tetragonal N2 O1 Sr3 Zn1 in P4/mmm, no. 123 was studied in DFT-HSE06, where its ε_∞ equals 4.63, its refractive index equals 2.15, its birefringence equals 0.225, its normal-incidence reflectivity from ε_∞ equals 0.134 and its electronic part of the polarisability (α_el) equals 16.8 Å³ per formula unit. rhombohedral Ga2 Mg1 Mn1 O6 in R3, no. 146 was studied in DFT-HSE06, where its ε_∞ equals 4.50, its refractive index equals 2.12, its birefringence equals 0.046, its normal-incidence reflectivity from ε_∞ equals 0.129 and its electronic part of the polarisability (α_el) equals 12.4 Å³ per formula unit. Within DFT-r2SCAN, TbBi2O4Br in P4/mmm is found to have an ε_∞ of 5.38, a lattice contribution to the permittivity ε_latt of 18.9, a refractive index of 2.32, a birefringence of 0.166, a normal-incidence reflectivity from ε_∞ of 0.158 and an electronic part of the polarisability (α_el) of 19.8 Å³ per formula unit. Within DFT-HSE06, ZnCr2TiO6 in R3 is found to have an ε_∞ of 5.05, a refractive index of 2.25, a birefringence of 0.061, a normal-incidence reflectivity from ε_∞ of 0.147 and an electronic part of the polarisability (α_el) of 13.7 Å³ per formula unit. Within DFT-HSE06, perovskite KUO₃ is found to have an ε_∞ of 4.12, a refractive index of 2.03, a birefringence of 0.000, a normal-incidence reflectivity from ε_∞ of 0.115 and an electronic part of the polarisability (α_el) of 9.72 Å³ per formula unit. groatite (NaCaMn₂(HPO₄)₂(PO₄)) was studied in r²SCAN+U and HSE06, where its ε_∞ equals 2.67, its lattice contribution to the permittivity ε_latt equals 5.64, its refractive index equals 1.63, its birefringence equals 0.041, its normal-incidence reflectivity from ε_∞ equals 0.058 and its electronic part of the polarisability (α_el) equals 20.2 Å³ per formula unit. C5H4MgN2O5 in P21 was studied in DFT-HSE06, where its ε_∞ equals 2.64, its refractive index equals 1.62, its birefringence equals 0.249, its normal-incidence reflectivity from ε_∞ equals 0.057 and its electronic part of the polarisability (α_el) equals 14.0 Å³ per formula unit. orthorhombic O9 P2 U2 in Cmce, no. 64 was studied in r²SCAN+U and HSE06, where its ε_∞ equals 3.04, its lattice contribution to the permittivity ε_latt equals 6.29, its refractive index equals 1.74, its birefringence equals 0.099, its normal-incidence reflectivity from ε_∞ equals 0.073 and its electronic part of the polarisability (α_el) equals 19.8 Å³ per formula unit. orthorhombic Al1 P3 Sr3 in Cmce, no. 64 was studied in r²SCAN and r²SCAN+rVV10, where its ε_∞ equals 7.11, its lattice contribution to the permittivity ε_latt equals 8.32, its refractive index equals 2.67, its birefringence equals 0.103, its normal-incidence reflectivity from ε_∞ equals 0.207 and its electronic part of the polarisability (α_el) equals 29.7 Å³ per formula unit. hexagonal Ga1 Na1 O4 Si1 in P6₃, no. 173 was studied in DFT-HSE06, where its ε_∞ equals 2.50, its refractive index equals 1.58, its birefringence equals 0.019, its normal-incidence reflectivity from ε_∞ equals 0.051 and its electronic part of the polarisability (α_el) equals 7.19 Å³ per formula unit. tetragonal Ba2 Cu1 O7 Si2 in P4̄2₁m, no. 113 was studied in DFT-HSE06, where its ε_∞ equals 2.93, its refractive index equals 1.71, its birefringence equals 0.042, its normal-incidence reflectivity from ε_∞ equals 0.069 and its electronic part of the polarisability (α_el) equals 17.1 Å³ per formula unit. triclinic Mg1 O8 Ti4 in P1, no. 1 was studied in r²SCAN+U and HSE06, where its ε_∞ equals 5.28, its lattice contribution to the permittivity ε_latt equals 15.8, its refractive index equals 2.30, its birefringence equals 0.242, its normal-incidence reflectivity from ε_∞ equals 0.155 and its electronic part of the polarisability (α_el) equals 22.0 Å³ per formula unit. trigonal Au3 Rb1 Se2 in P3̄m1, no. 164 was studied in DFT-HSE06, where its ε_∞ equals 6.08, its refractive index equals 2.47, its birefringence equals 0.298, its normal-incidence reflectivity from ε_∞ equals 0.179 and its electronic part of the polarisability (α_el) equals 25.1 Å³ per formula unit. Y2NiCoO6 in P21/c was studied in DFT-HSE06, where its ε_∞ equals 6.89, its refractive index equals 2.62, its birefringence equals 0.090, its normal-incidence reflectivity from ε_∞ equals 0.201 and its electronic part of the polarisability (α_el) equals 16.9 Å³ per formula unit. UB2O6 in C2/c was studied in DFT-HSE06, where its ε_∞ equals 2.97, its refractive index equals 1.72, its birefringence equals 0.110, its normal-incidence reflectivity from ε_∞ equals 0.071 and its electronic part of the polarisability (α_el) equals 10.6 Å³ per formula unit. In the lab, SnS (Pnma) shows an electronic permittivity of 19 (single crystal, along b, 300 K, oscillator fit to polarised far-infrared reflectivity). In the lab, SnS (orthorhombic) shows a refractive index of 3.6 (single crystal, infrared, extrapolated to zero wavelength, excluding lattice and free-carrier parts, infrared reflection). beta-SnS in Cmcm, no. 63 was studied in DFT-HSE06, where its ε_∞ equals 15.4, its refractive index equals 3.92, its birefringence equals 0.901, its normal-incidence reflectivity from ε_∞ equals 0.352 and its electronic part of the polarisability (α_el) equals 9.43 Å³ per formula unit.